- TiTaC$_2$ [R-3m], Mo replacing Ti (Mo$_{Ti}$) (site 2 of 3), 8.33% Mo: r2SCAN+SOC average DOS within approximately ±0.4 eV of the Fermi level 0.284 states/eV per atom
- RuAl$_2$ [Fddd], Tl replacing Al (Tl$_{Al}$), 3.12% Tl: evGW0@r2SCAN (remark: doubtful) calculated largest E$_g$ near the Fermi energy 1.032 eV, calculated gap between the highest occupied and lowest unoccupied levels 1.032 eV; vs experiment: undoped RuAl2 (Fddd): band gap = 0.3 eV (polycrystal, 95% dense, Arrhenius fit of resistivity above 500 K)
- Mo4InGeC2 [P-6m2]: PET-OMat-S (machine-learned potential) volume 14.1 Å³ per atom
- Ba$_2$SrRuO$_6$ [R-3], N replacing O (N$_{O}$), 1 in 24: r2SCAN+rVV10 (remark: not the ground state) average DOS within approximately ±0.4 eV of the Fermi level 0.296 states/eV per atom, degree of spin polarisation around E$_F$ 94.21 %, M$_{tot}$ per cell 7 μ_B, largest local magnetic moment (spin contribution) 1.255 μ_B